Calculated properties

BiRh, slab cut parallel to the (10-10) plane, thickness: approx. 7 Å; PBEsol (remark: doubtful); density of states within about 0.2 eV of the Fermi level: 0.565 states/eV per atom
ScInN2 in I41/amd, (001) surface, 9.1 Å film; PBEsol; mean distance to the nearest neighbour: 2.211 Å; distance between the film's outermost nuclei: 6.899 Å; shortest distance between two atoms: 2.115 Å
rhombohedral diiron trioxide in R-3c, neutral lithium interstitial defect (Li_i), oxygen-rich, 40 atoms/cell; rSCAN (remark: doubtful: it includes the strain energy of another functional's geometry); formation energy: 2.3 eV
(11-20) CuPt-ordered In2SbAs surface, thickness t = 8.9 Å; PBEsol; mean distance to the nearest neighbour: 2.675 Å; distance between the film's outermost nuclei: 7.668 Å; shortest distance between two atoms: 2.623 Å
tetragonal tantalum(III) nitride in I41md; SevenNet-0 (machine-learned potential); bulk modulus: 336 GPa; vs experiment: TaN (P-6m2): bulk modulus = 369 GPa (powder, synchrotron XRD in a diamond anvil cell to 41 GPa)
Ti2CSi in Pmn21, (100) surface, 8.9 Å film; r²SCAN+rVV10 (remark: doubtful: it includes the strain energy of another functional's geometry); surface energy: 2.3 J/m2
(100) tetragonal NbTaMgO6 surface in P-421m, thickness t = 7.1 Å; PBEsol; computed band gap: 2.8 eV
monoclinic VTiSi4 in P21/m, molybdenum on the vanadium site (Mo_V), 1 out of 4; SevenNet-l3i5 (machine-learned potential); substitution energy: -0.1 eV
rhombohedral CaSrBr2Cl2 in R3m; rev-vdW-DF2; mean electron effective mass: 0.33 m_e
orthorhombic TiHfW2O8 in Pmmm; SCAN (remark: doubtful: it includes the strain energy of another functional's geometry); energy of mixing from WTiO4 and WHfO4 in the Pmmm structure: 3.218 meV/atom
geikielite (magnesium titanium trioxide), (0001)-oriented surface, thickness t = 18.5 Å; PBE; ionization energy: 5.9 eV
γ-aluminum trihydride, neutral vacancy on the aluminum sublattice (V_Al) (site 1 of 2), 48-atom supercell; HSE06@PBE; computed widest gap near the Fermi level: 2.623 eV; computed gap between filled and empty levels: 0.746 eV; net spin moment of the cell: 0.999 μB; largest spin moment on one atom: 0.113 μB; vs experiment: undoped AlH3 (R-3c): optical gap = 3.72 eV (powder, UV-vis diffuse reflectance absorption edge)
Al2InN3 in P-3m1, (10-10) surface, 13.1 Å film; PBE; surface energy: 2.7 J/m2
CdI2-type iron diiodide, 2D form, 1L; LDA (VWN) (remark: not the ground state); net magnetic moment: 1.3 μB/atom
LaPd2Sb2 in P4/nmm, (100) surface, 9.2 Å film; r²SCAN; density of states within about 0.2 eV of the Fermi level: 0.466 states/eV per atom
(11-20) rhombohedral HgCdTe2 surface in R3m, thickness t = 4.6 Å; PBEsol; surface energy: 0.2 J/m2
hexagonal AlAu2Mg in P63/mmc; PBE+D3; density of states within about 0.2 eV of the Fermi level: 0.219 states/eV per atom
cubic Si4GeC3 in P-43m, phosphorus on the germanium site (P_Ge), 1 out of 4; vdW-DF2 (remark: doubtful: it includes the strain energy of another functional's geometry); substitution energy: -2.1 eV
In4TeSeS2 in Pm, sheet, 1 layer; LDA (remark: doubtful: it includes the strain energy of another functional's geometry); formation energy: -0.5 eV/atom
orthorhombic W3V2TiN6 in Imm2; LAK (remark: doubtful: it includes the strain energy of another functional's geometry); energy of mixing from VWN2 and TiWN2 in the Imm2 structure: -0.657 meV/atom
(110) orthorhombic CuNiIrRu surface in Pmm2, thickness t = 4.4 Å; PBE; surface energy: 2.0 J/m2
(11-20) rhombohedral Al4P3As surface in R3m, thickness t = 9.8 Å; HSE06; computed band gap: 1.6 eV
hexagonal CdLiC12 in P6/mmm; PBE; density of states within about 0.4 eV of the Fermi level: 0.130 states/eV per atom
(100) tetragonal NbRuSr2O6 surface in I4/m, thickness t = 8.4 Å; MACE-MPA-0 (machine-learned potential); surface energy: 1.1 J/m2
trigonal Zn3HgS3Se in P3m1, lithium on the mercury site (Li_Hg), 1 out of 4; PBE; lattice constant a: 3.906 Å; lattice constant c: 13.23 Å; mean distance from the doped site to its 4 nearest neighbours: 2.436 Å; change in volume per atom: -2.724 %
cubic Li7NaF8 in Fm-3m; mBJ; mean electron effective mass: 0.84 m_e
LiMnF3 in R-3, Cd substituting for Li, 1 in 8; r²SCAN; lattice constant a: 5.345 Å; lattice constant c: 13.87 Å; mean distance from the doped site to its 6 nearest neighbours: 2.421 Å; change in volume per atom: 4.543 %
(11-20) rhombohedral calcium carbodiimide surface in R-3m, thickness t = 3.7 Å; r²SCAN; electron affinity: 1.6 eV
cubic SnInNb6 in Pm-3, neutral vacancy on the tin sublattice (V_Sn), 32-atom supercell, elemental reference states; PBE; formation energy: 4.1 eV
rhombohedral Bi2Te3 in R-3m, sheet, 1 layer; PBEsol+D3(BJ); computed smallest direct gap: 1.223 eV; vs experiment: bulk Bi2Te3 (R-3m): smallest direct gap = 0.18 eV
(11-20) trigonal GaAuTe2 surface in P3m1, thickness t = 6.6 Å; PBEsol; electron affinity: 4.6 eV
(100) orthorhombic AlGa4P5 surface in Imm2, thickness t = 5.8 Å; HSE06@PBE; computed band gap: 1.1 eV